Simulation summary

Crystal	Space group	Case	Theory	Remark	Result	lab value
MnFe$_{3}$B$_{2}$	Fmm2, No. 42	-	LDA	-	density of states within about 0.2 eV of the Fermi level 1.044 states/eV per atom; spin polarisation near the Fermi level 34.08 %; largest spin moment on one atom 0.899 μB	-
HfZrCN	R3m, No. 160	(11$\bar{2}$0) slab, 9.7 Å film	rev-vdW-DF2	doubtful: it includes the strain energy of another functional's geometry	surface energy 3.55 J/m2	-
ordered Ge$_{0.5}$SnSi$_{1.5}$N$_{4}$	Pm, No. 6	-	PBEsol	-	density 4.762 g/cm³; mean distance to the nearest neighbour 1.790 Å; lattice constant a 8.033 Å; lattice constant b 3.087 Å; lattice constant c 8.105 Å; β of the conventional cell 118.5 °	-
TiF$_{2}$Br$_{2}$	Cmmm, No. 65	-	PET-MAD-S 1.6+D3(BJ) (machine-learned potential)	-	volume 24.3 Å³/atom	-
gallium telluride	-	two-dimensional (2D) nanosheet	PBEsol	-	electron affinity 3.53 eV	-
ordered Mg$_{0.5}$Zn$_{0.5}$O	Pm, No. 6	-	PBE0	-	calculated band gap 4.07 eV	Mg0.5Zn0.5O (alloy): band gap = 4.5 eV (film, metastable solid solution)
wurtzite aluminum antimonide	-	(11$\bar{2}$0) slab, 4.4 Å film	HSE06@PBE	-	calculated band gap 2.15 eV	bulk AlSb (F-43m): band gap = 1.6 eV
Sn$_{2}$PtS$_{3}$Se$_{3}$	Cm, No. 8	two-dimensional (2D) nanosheet, 1 layer	r2SCAN+rVV10	-	mean distance to the nearest neighbour 2.517 Å; height between the outermost atoms 3.204 Å; lattice constant a 3.690 Å; lattice constant b 19.05 Å	-
cobalt(II) selenide	P4/nmm, No. 129	-	PBE+D3(BJ)	doubtful: the average over energy may be far from the value at the Fermi level itself, and can even change the other way	density of states within about 0.2 eV of the Fermi level 1.145 states/eV per atom	-
BeAlGaO$_{4}$	P2$_{1}$/m, No. 11	-	MACE-MPA-0 (machine-learned potential)	-	energy of formation -2.65 eV/atom	-
Pt2Si	P-62m	(10-10) surface, 16.9 Å film	r2SCAN+rVV10	-	work function 5.24 eV	Pt2Si (I4/mmm): work function = 5.6 eV
graphite (C)	P63/mmc	sheet, 3 layers	rev-vdW-DF2	-	cleavage energy 0.40 J/m2	-
Sn$_{3}$CGe$_{2}$	P3m1, No. 156	(11$\bar{2}$0) slab, 4.1 Å film	PBE	-	ionization energy 4.39 eV	-
Co$_{2}$NiSi$_{6}$	I4/mmm, No. 139	-	PBE	-	energy of formation -0.46 eV/atom	-
Si$_{4}$GeC$_{3}$	P$\bar{4}$3m, No. 215	N$_\text{C}$ center, 16.7% N	r2SCAN	-	density of states within about 0.4 eV of the Fermi level 0.066 states/eV per atom	-
ordered In$_{0.8}$Ga$_{0.2}$Sb$_{0.4}$As$_{0.6}$	Cm, No. 8	-	r2SCAN	-	mean distance from As to its 4 nearest neighbours 2.628 Å; mean distance from Sb to its 4 nearest neighbours 2.782 Å	-